Q: What does HSE06 give for LiBe2BS4 (Pmn21)?
A: The energy of formation is -1.02 eV/atom.

Q: What does r²SCAN+rVV10 give for Rb5CuSb2 (R-3m)?
A: The energy of formation is -0.46 eV/atom.

Q: What does r²SCAN+rVV10 give for Bi3Mn2SbS8 (Cm)?
A: The energy of formation is -0.61 eV/atom.

Experiment gives SiS2 (Ibam) a formation enthalpy of -250 kJ/mol, or -0.88 eV/atom (298 K, thermochemical tables).
Q: What does r2SCAN give for HP3-silicon(IV) sulfide?
A: The energy of formation is -0.74 eV/atom.

Q: What does r²SCAN+rVV10 give for IrIn20Sb19 (I-4)?
A: The energy of formation is -0.14 eV/atom.

Q: What does r2SCAN give for Ta3W2Sn2 (I4/mmm)?
A: The energy of formation is 0.07 eV/atom.

Q: What does r2SCAN give for Zr8GeSi7 (Pm)?
A: The energy of formation is -0.96 eV/atom.

Q: What does r2SCAN give for AgCr2F7 (P-1)?
A: The energy of formation is -2.69 eV/atom.